Calculated properties

crystal, symmetry, case, method, remark, result, experiment
Mg4MnO5, I4/mmm, +2% biaxial strain in the (001) plane, rigid-ion Morse (force field), -, "energy relative to the unstrained structure 6.857 meV per atom; average in-plane normal stress (+ tensile, − compressive) 5.331 GPa", -
AuAgPd₂In₂, No. 187, -, PET-OMat-S (machine-learned potential), -, lowest optical phonon frequency at Γ (imaginary shown as negative) -45.27 1/cm, -
SnMo2ReS8, P3m1, -, PBE+D3(BJ), -, crystallographic density D_x 5.647 g/cm³; ⟨d_NN⟩ 2.444 angstrom; length of lattice vector a 3.285 angstrom; c-axis length 23.70 angstrom; average nearest-neighbor distance at the 6-coordinate Sn site 2.524 angstrom, -
CdIn₂GeO₆, No. 146, -, HSE06@PBE, -, calculated min. direct gap 2.743 eV, -
YSc2AlN4, Cccm, -, PET-OMAD-S+D3(BJ) (machine-learned potential), -, G_VRH 143.8 GPa; Young's modulus E in the Hill approximation 350.3 GPa; highest zone-center phonon frequency of the computed cell 713.1 1/cm; total energy with respect to the I4/mmm-ordered phase 21.78 meV per atom, -
YScN₂, No. 123, -, WC, -, ΔE_f -2.14 eV/atom, -
KLaRu₂O₆, No. 38, -, PBEsol, -, longest O bond length in the first coordination shell 2.056 angstrom, -
germanium dioxide, No. 141, -, GW (G0W0@PBEsol), -, calculated E_g 4.06 eV, "GeO2 (rutile, P42/mnm): band gap = 4.6 eV (single crystal, spectroscopic ellipsometry)"
CeFeSi, No. 129, -, PW91, -, net spin moment 0.00 μB per atom, -
Sn₂Ge₂SeTe₃, No. 8, +0.8% uniaxial deformation along [001], PBE, -, length of lattice vector a 7.694 angstrom; cell length b 4.297 angstrom; c-axis length 14.63 angstrom; crystallographic density D_x 5.929 g/cm³; ⟨d_NN⟩ 2.858 angstrom; minimum first-shell distance around Te 2.862 angstrom, -
Ga6Al2PAs7, P3m1, -, r2SCAN, -, calculated min. direct gap 1.101 eV, -
CrSi4NbN6, P-3m1, -, LDA, -, D(E) averaged from about 0.4 eV below to about 0.4 eV above E_F 0.365 states/eV per atom; spin polarisation in the vicinity of the Fermi level 38.70 %; maximum local spin moment 2.987 μ_B, -
GaAlAs2, R3m, -, GW (G0W0@PBE), -, calculated min. direct gap 1.881 eV, -
Fe₂Pt₂PdNi₃, No. 25, -4.5% uniaxial deformation along [001], PBEsol, -, mean atomic volume 12.4 A^3/atom, -
Al₂SeS, -, nanosheet, PW91, doubtful, IP 6.08 eV, -
LuScSi₂O₇, No. 5, -, MACE-MPA-0 (machine-learned potential), -, compression modulus 153 GPa, -